First-principles data

According to r²SCAN, Mg2ZnN2 (space group C2/m) (at 300 K) has a lattice thermal conductivity along the a axis of 8.9 W/m-K, a LTC along the b-axis of 8.6 W/m-K and a κ_lat (c axis) of 8.9 W/m-K.

As measured, La2Rh7 (P63/mmc) has a volume of 17.63 Å³/atom (diffraction). At the r²SCAN level, La₂Rh₇ (space group P6₃/mmc) shows an atomic volume of 17.8 Å³ per atom.

At the r²SCAN level, Ba₂CuAuO₄ (space group P4/mmm) shows a one-dimensional r.m.s. amplitude of vibration of barium atoms at 0 K of 0.036 Å, a one-dimensional r.m.s. amplitude of vibration of copper atoms at 0 K of 0.039 Å, a one-dimensional r.m.s. amplitude of vibration of gold atoms at 0 K of 0.037 Å and a one-dimensional r.m.s. amplitude of vibration of oxygen atoms at 0 K of 0.064 Å.

According to r²SCAN, La₃CuSiS₇ (space group P6₃) (absolute temperature 600 K) has a grain-interior phonon thermal conductivity parallel to a at 100 nm grain size of 0.93 W/m-K, an intragranular κ_lat along the b axis (grain size 100 nm) of 0.93 W/m-K and a κ_L ∥ c (within one 100 nm grain) of 1.3 W/m-K.